r2SCAN+rVV10 predicts that monoclinic Ir1 Sn1 Te1 (P2_1/c) has a density of 10.80 g/cm³, an energy above competing phases of 12 meV/atom and a cohesive energy of 4.87 eV/atom. r2SCAN predicts that orthorhombic B1 Cr3 Si5 (Cmcm) has a net moment of 0.0 μB per atom. r2SCAN+rVV10 gives rhombohedral C14 Cs3 (R-3) a net moment of 0.0 μB per atom. HSE06+D3 predicts that monoclinic Br3 I1 Th1 (C2/m) has an energy of formation of -1.7 eV per atom. G₀W₀@r2SCAN (with r2SCAN's spin-orbit coupling added) gives tetragonal As4 Cd1 Ga2 Si1 (I-4) a calculated least direct gap by G0W0 with spin-orbit coupling of 0.95 eV and a calculated excess of the least direct gap over the band gap by G0W0 with spin-orbit coupling of 0.00 eV. an optimally tuned hybrid (PBE-based, with a spin-orbit correction) predicts that orthorhombic Cs1 Cu2 S4 V1 (Ama2) has a calculated excess of the least direct gap over the band gap, by the optimally tuned hybrid of 0.15 eV. a hybrid's calculation of manganese's light (HSE06 ΔSCF on r2SCAN+U's structure, scaled to measurement) predicts that hexagonal MgS (magnesium monosulfide) (P6_3/mmc) has an energy of Mn²⁺'s emission of 1.82 eV. PBEsol gives tetragonal Ge2 Si1 V1 W4(310) (I4/mcm) a surface energy of 2.5 J/m². r2SCAN+rVV10 gives monoclinic MgCl2·2H2O (C2/m) a net moment of 0.0 μB per atom. r2SCAN gives a (001) slab of monoclinic BaY2F8 (BYF) (C2/m) a surface energy of 0.6 J/m². r2SCAN gives CaSm2Gd5N8 (I4/mmm) a volume of 16 Å³ per atom. G₀W₀@r2SCAN predicts that smithsonite (ZnCO3) (R-3c) has a calculated band gap by G0W0 of 6.97 eV. r2SCAN gives K2Ba3Mg2H12 (R-3m) a density of 2.96 g/cm³, an energy above competing phases of 75 meV/atom and a cohesive energy of 2.49 eV/atom. r2SCAN predicts that monoclinic calcium dicarbide-III has an electronic permittivity by r2SCAN of 3.67. r2SCAN predicts that a neutral nitrogen vacancy in orthorhombic As1 Ca3 N1 (Pnma) has a change of the net moment by a vacancy of 0.00 μB. r2SCAN predicts that a neutral germanium vacancy in hexagonal C1 Ge1 Ta2 (P6_3/mmc) (Ge-rich limit) has a defect formation energy of 1.9 eV. r2SCAN+rVV10 gives tetragonal P1 Ta3 (I-42m) a volume of 16 Å³ per atom. In the lab, P1 Ta3 (P42/n) shows a volume of 16.15 Å³/atom (diffraction). r2SCAN predicts that tetragonal Au2 Ta1 (P4/nmm) has a net moment of 0.0 μB per atom. r2SCAN predicts that CoNiPt2 (P4/mmm) has a largest atomic moment of 2.22 μB, a magnetisation of 0.83 T, a size of the spin polarisation at Fermi level of 59 % and a lead of parallel spins over the best other order of 44 meV per magnetic atom. r2SCAN predicts that Ni3ZnGa2 (P-3m1) has a density of 8.93 g/cm³, an energy above competing phases of 11 meV/atom, a cohesive energy of 3.87 eV/atom and a states at Fermi level of 0.47 per eV per atom. r2SCAN gives orthorhombic Ge6 Pt1 Sc2(151) (Cmmm) a surface energy of 1.0 J/m². r2SCAN gives monoclinic Ag2 Cs1 Pd1 Rb1 Te3(001) (P2_1/m) an adsorption energy of whole O2 in r2SCAN of -0.38 eV. r2SCAN+U gives chrysoberyl-type beryllium chromite a shear modulus of 127 GPa and a Young's modulus of 321 GPa. r2SCANh predicts that hexagonal Ag1 Al6 Ga1 In8 O24 (P-6m2) has a calculated band gap of 1.6 eV. r2SCANh gives Zn15PdSn8O32 (Cmm2) (remark: the magnetic order is undecided) a largest atomic moment of 1.22 μB and a magnetisation of 0.04 T. r2SCAN gives monoclinic Pd1 Ru1 Sb1 Te3 (Pm) an adsorption energy of OH by r2SCAN of 0.30 eV and an adsorption energy of OOH by r2SCAN of 3.71 eV. r2SCAN gives triclinic F12 H12 N3 Na1 Sn4 (P1) a density of 3.38 g/cm³, an energy above competing phases of 14 meV/atom and a cohesive energy of 3.71 eV/atom. r2SCAN+U predicts that rhombohedral Bi1 F4 Rb1 (R-3m) has an energy of formation of -2.8 eV per atom. r2SCAN+rVV10 predicts that monoclinic Br3 N1 Tb2 (C2/m) has an energy of formation of -2.1 eV per atom. r2SCAN gives hexagonal As1 B4 N3 Zr6 (P6_3/mmc) (spin-paired calculation) an energy of formation of -1.4 eV per atom. r2SCAN gives orthorhombic Al1 Be1 Co1 O4 (Pnma) a density of 4.64 g/cm³, an energy above competing phases of -6 meV/atom and a cohesive energy of 5.88 eV/atom. HSE06 gives cubic As4 Cu3 La3 (I-43d) a calculated least direct gap of 0.90 eV and a calculated band gap with spin-orbit coupling of 0.83 eV.